DFT results

Task: estimate the rev-vdW-DF2 result for BaBi2O4 (C2/m).
Answer: atomic volume 19.3 Å^3/atom

Task: estimate the r2SCAN+D3(BJ) result for SnGeSSe$_3$ (P2$_1$/m, no. 11).
Answer: atomic volume 23.9 Å^3/atom

Task: estimate the DFT-PBEsol result for BaBi$_2$S$_6$ (C2/m, no. 12).
Answer: atomic volume 29.2 Å^3/atom

Q: What does DFT-PBEsol give for MoCoNi$_2$ (Cmcm, no. 63)?
A: The atomic volume is 11.3 Å^3/atom.

Q: What does DFT-PBEsol give for Ca$_3$NbVO$_8$ (Cm, no. 8)?
A: The atomic volume is 13.7 Å^3/atom.

Q: What does DFT-PBEsol give for LaCo2Pt3 (Cmmm)?
A: The atomic volume is 16.7 Å^3/atom.

Task: estimate the DFT-r2SCAN result for Ir$_8$Te$_9$S$_3$ (P1, no. 1).
Answer: atomic volume 21.0 Å^3/atom

Task: estimate the MACE-MPA-0 (machine-learned potential) result for KCrS2 (P-3m1).
Answer: atomic volume 20.8 Å^3/atom
As measured, KCrS2 (R-3m) has a volume of 19.99 Å³/atom (diffraction).

Task: estimate the MACE-MPA-0+D3(BJ) (machine-learned potential) result for LiH$_4$PCO$_3$ (P2$_1$/c, no. 14).
Answer: atomic volume 10.2 Å^3/atom
In experiments on it, the volume is 9.95 Å³/atom (85 K, diffraction).

Task: estimate the DFT-PBEsol result for SrAuIn$_3$ (Fmm2, no. 42).
Answer: atomic volume 25.7 Å^3/atom

Q: What does PET-OMat-S (machine-learned potential) give for tantalum diarsenide (I4/mmm, no. 139)?
A: The atomic volume is 17.0 Å^3/atom.

Q: What does DFT-r2SCAN give for Au$_5$Sn$_2$Sb$_2$ (C2/m, no. 12)?
A: The atomic volume is 24.1 Å^3/atom.

Q: What does DFT-PBEsol give for BaSrPt$_2$Al$_{12}$ (I4/mmm, no. 139)?
A: The atomic volume is 20.1 Å^3/atom.

Task: estimate the PET-MAD-S 1.6 (machine-learned potential) result for GaPt$_3$Ag$_{12}$ (Im$\bar{3}$m, no. 229).
Answer: atomic volume 16.8 Å^3/atom

Q: What does DFT-PBEsol give for CrIr (Cmmm, no. 65)?
A: The atomic volume is 12.7 Å^3/atom.

Task: estimate the WC result for A15 Ta$_3$Sn.
Answer: atomic volume 18.3 Å^3/atom
Experiment gives it a volume of 18.36 Å³/atom (diffraction).

Task: estimate the PET-OMat-S (machine-learned potential) result for Ti$_3$FeIr$_2$ (P4/mmm, no. 123).
Answer: atomic volume 14.4 Å^3/atom

Task: estimate the SOGGA result for YRhZn$_3$Cd (R3m, no. 160).
Answer: atomic volume 16.2 Å^3/atom

Task: estimate the DFT-r2SCAN result for scheelite europium vanadate.
Answer: atomic volume 12.3 Å^3/atom

Q: What does DFT-HSE06 give for IrPtNi$_2$Al$_4$ (C2/m, no. 12)?
A: The atomic volume is 13.0 Å^3/atom.

Q: What does DFT-PBEsol give for Ca$_3$RhCu (P2$_1$/m, no. 11)?
A: The atomic volume is 23.8 Å^3/atom.

Task: estimate the DFT-PBEsol result for ErRuAuSn (I$\bar{4}$m2, no. 119).
Answer: atomic volume 18.7 Å^3/atom

Q: What does DFT-PBEsol give for La$_3$BiS$_2$ (P$\bar{3}$m1, no. 164)?
A: The atomic volume is 27.7 Å^3/atom.

Task: estimate the EAM (force field) result for Al (I4/mmm).
Answer: atomic volume 16.4 Å^3/atom
Experimentally, Al (Fm-3m) has a volume of 16.41 Å³/atom (diffraction).